Computed values

yttrium orthotantalate in P-4m2 by WC => hole mass (harmonic mean over directions) 1.285 m_e
HfZr3S2Se6 in Pm, -1.5% uniaxial strain along [010] by GFN1-xTB (tight binding) (remark: doubtful: it relaxed to a cell whose proportions differ from the given one's by over 8%) => calculated smallest direct gap 0.126 eV
berlinite aluminium orthophosphate in P3121, +1% isotropic strain within the (0001) plane by DFT (PBE) => calculated band gap 5.5 eV [lab value: unstrained AlPO4 (phase not stated): optical gap 8.1 eV]
Ag2CdIn2S5 in P3m1 by r²SCAN+rVV10 (remark: doubtful) => density of states within about 0.4 eV of the Fermi level 0.360 states/eV per atom
Cd2Zn3S4Se in R3m by DFT (PBEsol) => calculated band gap 1.2 eV
WC-type MoN in P-6m2 by DFT-LDA => density of states within about 0.2 eV of the Fermi level 0.524 states/eV per atom, mean Fermi velocity 6.434 10⁵ m/s, energy relative to the P63mc structure 101.0 meV/atom
CdI2-type iron dibromide in P-3m1, in the CoBr2 lattice by DFT-LDA => density of states within about 0.2 eV of the Fermi level 1.034 states/eV per atom, mean Fermi velocity 1.067 10⁵ m/s, spin polarisation near the Fermi level -100 %, largest spin moment on one atom 3.450 μB [lab value: unstrained FeBr2 (CdI2-type, P-3m1): ordered moment 4.4 μB (for Fe)]
CdZnSSe in Pmm2 by DFT (PBE) (remark: doubtful) => static permittivity 11
W3Nb4 in R3m by DFT (PBEsol) => energy of formation 0.4 eV per atom
dicesium tin hexaiodide double perovskite by DFT (PBE) (remark: doubtful: the gap is so narrow that the bands may be inverted) => mean electron mass 0.26 electron masses
Pd2GeSi in Pmn21, +1.5% biaxial strain in (001), no Poisson relaxation by DFT (r2SCAN) => density of states within about 0.2 eV of the Fermi level 0.237 states/eV per atom, energy relative to the unstrained cell 6.426 meV/atom, mean in-plane stress, positive in tension 4.429 GPa
Ti2HfCN2 in Imm2 by MS2 (remark: doubtful: it includes the strain energy of another functional's geometry) => energy of formation -1.5 eV per atom
Si5C3Ge2 in Cm, ε_[001] = +2.4%, uniaxial by DFT (PBEsol) (remark: doubtful) => energy relative to the unstrained cell 4.257 meV/atom
Li2TaPO6 in R-3 by PET-OMAD-S (machine-learned potential) => volume 9 Å³ per atom
TaGeSi in P4mm by DFT (r2SCAN) => density of states within about 0.4 eV of the Fermi level 0.261 states/eV per atom
Cs2PdAuF6 in Fm-3m by BLYP (remark: doubtful: it includes the strain energy of another functional's geometry) => energy of formation -1.9 eV per atom
L10 PdPt in P4/mmm by EAM (force field) => volume 15 Å³ per atom
Ti2TaMoAl12 in P4/mmm by DFT (r2SCAN) => density of states within about 0.4 eV of the Fermi level 0.285 states/eV per atom
YSc3InN5 in Imm2 by DFT (PBE) => volume 13 Å³ per atom
Ca2PCl in P3m1 by PET-MAD-S 1.6 (machine-learned potential) => energy of formation -1.9 eV per atom
Fe2SeTe in P-6m2, ε_[1-100] = -3%, uniaxial by DFT (PBEsol) => lattice constant a 3.803 Å, lattice constant c 4.974 Å, density 8.321 g/cm³, mean distance to the nearest neighbour 2.436 Å, shortest distance from Te to its first shell of neighbours 2.562 Å, longest distance from Te to its first shell of neighbours 2.583 Å
Na4MnF7 in I-4m2 by DFT (r2SCAN) => largest spin moment on one atom 3.760 μB
CdMnTe2 in Cmmm, -2% isotropic strain within the (100) plane by PBE+rVV10L+U => net moment 0.0 μB per atom
wurtzite ZnTe in P63mc by MACE-MPA-0+D3(BJ) (machine-learned potential) => shear modulus (Hill average) 19.57 GPa, Young's modulus (Hill average) 52.14 GPa, elastic constant C11 79.45 GPa, elastic constant C12 43.03 GPa, elastic constant C13 30.86 GPa, elastic constant C33 97.53 GPa [lab value: ZnTe (F-43m): shear modulus 23.5 GPa, Young's modulus 61.1 GPa]
AsVSe4 in P-6m2 by PW91 => calculated band gap 0.0 eV
GeSi9 in I-4 by GFN1-xTB (tight binding) (remark: without LO-TO splitting) => top optical phonon 441 cm⁻¹
Au3InSn4 in P-3m1 by LAK => density of states within about 0.4 eV of the Fermi level 0.377 states/eV per atom
gamma-MoC in P-6m2 by DFT (PBE) => density of states within about 0.2 eV of the Fermi level 0.216 states/eV per atom, mean Fermi velocity 5.504 10⁵ m/s
SiGe5N8 in Pm, +2% isotropic strain within the (001) plane by PET-OMAD-S (machine-learned potential) => volume 12 Å³ per atom
Mg4Al6O12S in I-43m, in the Cd4Al6O12S lattice by PBE0@PBE => calculated smallest direct gap 5.014 eV
Mo2Se3Te in P3m1, -0.75% isotropic strain within the (0001) plane by PBE+D3(BJ) => lattice constant a 3.306 Å, lattice constant c 13.01 Å, density 7.503 g/cm³, mean distance to the nearest neighbour 2.556 Å, shortest distance from Mo to its first shell of neighbours 2.521 Å, longest distance from Mo to its first shell of neighbours 2.700 Å
PbCd2S3 in Cc, Cc order by DFT (PBEsol) => mean electron mass 0.77 electron masses